## ZrPdSi (Pnma), Y substituting for Zr, 1 in 8
r²SCAN+D3(BJ) results
substitution energy: 0.38 eV

## HHgOF (P2$_1$2$_1$2$_1$, orthorhombic), Br$_{O}$ defect, site fraction 1/8
r²SCAN+D3(BJ) results
lattice constant a: 4.838 Å
lattice constant b: 6.115 Å
lattice constant c: 7.095 Å
mean distance from the doped site to its nearest neighbour: 1.990 Å
change in volume per atom: 4.187 %

## Mg$_4$LaY (F$\bar{4}$3m, cubic), Li$_{Mg}$ defect, site fraction 1/32
MS1 results
density of states within about 0.4 eV of the Fermi level: 0.953 states/eV per atom

## LaNiCu11 (P-1), neutral Cu vacancy (next to 9 Cu, 2 La and 1 Ni), 26-atom cell
r²SCAN+rVV10 results
density of states within about 0.4 eV of the Fermi level: 0.379 states/eV per atom

## SrRhCoSn$_2$ (P4/nmm, tetragonal)
HSE results
density of states within about 0.4 eV of the Fermi level: 0.487 states/eV per atom

## Pt2CoCu4 (C2/m)
r²SCAN results
magnetic moment: 0.27 μB per atom

## Fe$_6$AlSi$_5$(001) surface (Immm, orthorhombic), 11.7 Å thin film
r²SCAN results
remark: doubtful: the cells may be in different spin or electronic states, so their differences needn't come from the stated change
work function: 4.86 eV

## Co$_2$AgCu(11$\bar{2}$0) surface (R3m, rhombohedral), 7.8 Å thin film
HSE12s results
remark: doubtful: the run may have ended in a false, metastable or unconverged electronic or spin state
density of states within about 0.2 eV of the Fermi level: 0.262 states/eV per atom
spin polarisation near the Fermi level: -2.51 %
largest spin moment on one atom: 2.513 μB

## PtBiSe (P2$_1$3, cubic), Sb$_{Bi}$ defect, site fraction 1/8
r²SCAN+SOC results
density of states within about 0.4 eV of the Fermi level: 0.431 states/eV per atom

## Ta$_4$Re$_2$MoIr (Pmmm, orthorhombic)
r²SCAN results
density: 17.66 g/cm³
mean distance to the nearest neighbour: 2.737 Å
lattice constant a: 3.230 Å
lattice constant b: 4.495 Å
lattice constant c: 8.965 Å
mean distance from Mo to its 8 nearest neighbours: 2.750 Å

## Y$_3$NiCu$_2$Al$_3$(10$\bar{1}$0) surface (P$\bar{6}$2m, hexagonal), 18.0 Å thin film
HSEsol results
remark: doubtful: it includes the strain energy of another functional's geometry
surface energy: 1.54 J/m²

## TiGaAl (I41/amd)
DFT-LDA results
density of states within about 0.4 eV of the Fermi level: 0.454 states/eV per atom

## β-Ti3Au (Pm-3n)
revTPSS results
density of states within about 0.4 eV of the Fermi level: 1.104 states/eV per atom

## Ti$_3$B$_3$N(001) surface (Cmcm, orthorhombic), 6.0 Å thin film
HSE results
calculated band gap: 0.00 eV

## MoWSe6 (Amm2)
rSCAN results
remark: doubtful: it includes the strain energy of another functional's geometry
energy of mixing from MoSe3 and WSe3 in the Cmcm structure: 1.965 meV/atom

## Hg$_2$SSe (P3m1, trigonal)
r²SCAN results
lattice constant a: 4.286 Å
lattice constant c: 7.021 Å

## SnGe$_5$C$_2$ (P1, triclinic), Ge$_{C}^{×}$ defect (next to 4 Ge), 32-atom simulation cell
r²SCAN results
remark: doubtful: the average over energy may be far from the value at the Fermi level itself, and can even change the other way
density of states within about 0.4 eV of the Fermi level: 0.029 states/eV per atom

## Cd$_4$SSe$_2$Te (Amm2, orthorhombic)
PET-OMat-S+D3(BJ) (machine-learned potential) results
formation energy: -0.51 eV per atom

## Ti$_2$Pt$_2$SSe$_7$ (P3m1, trigonal), Te$_{Se}$ defect (site 6 of 7), site fraction 1/21
DFT-LDA results
density of states within about 0.4 eV of the Fermi level: 0.368 states/eV per atom

## Ca$_3$YZr$_2$N$_6$(010) surface (C2/m, monoclinic), 15.1 Å thin film
r²SCAN results
work function: 3.86 eV

## chalcopyrite BeGeN$_2$(110) surface, 5.9 Å thin film
HSE results
ionization energy: 6.76 eV

## Ni3Ge (I4/mmm), (100) surface, 3.6 Å film
r²SCAN results
surface energy: 2.05 J/m²

## La$_2$GeI$_2$ (P$\bar{3}$m1, trigonal), 2D sheet, 1L nanosheet
HISS results
ionization energy: 5.34 eV

## Al3GaS4Se2 (Cm)
PET-OMat-S (machine-learned potential) results
formation energy: -0.92 eV per atom

## Hf3Pb (P63/mmc)
WC results
density of states within about 0.4 eV of the Fermi level: 0.909 states/eV per atom

## Nb$_8$In (I4/mmm, tetragonal)
PET-OMAD-S (machine-learned potential) results
remark: without LO-TO splitting
highest zone-center phonon: 197 cm⁻¹

## CrIrNi (P21/m), (010) surface, 10.4 Å film
HSE results
density of states within about 0.2 eV of the Fermi level: 0.507 states/eV per atom

## BaCaZnIn (F$\bar{4}$3m, cubic)
HSE results
density of states within about 0.4 eV of the Fermi level: 0.635 states/eV per atom

## MgV$_2$O$_4$ (I4$_1$/amd, tetragonal)
r²SCAN+D3(BJ) results
remark: not the ground state
spin polarisation near the Fermi level: 99.38 %
largest spin moment on one atom: 1.642 μB
experiment: ordered moment = 0.7 μB (for V, neutron diffraction)

## Mn3P (Cmcm), (001) surface, 6.9 Å film
r²SCAN results
remark: not the ground state
magnetic moment: 2.74 μB per atom

## Sn2PtS3Se3 (P3m1), Ga substituting for Sn (site 1 of 2), 12.5% Ga
vdW-DF results
remark: doubtful: the moment doesn't fit the electron count, so bands are partly filled on this k-mesh
net spin moment of the cell: 0.573 μB
largest spin moment on one atom: 0.051 μB

## Ta$_3$WCo$_6$ (P1, triclinic)
HSE results
remark: doubtful: it includes the strain energy of another functional's geometry
formation energy: 0.30 eV per atom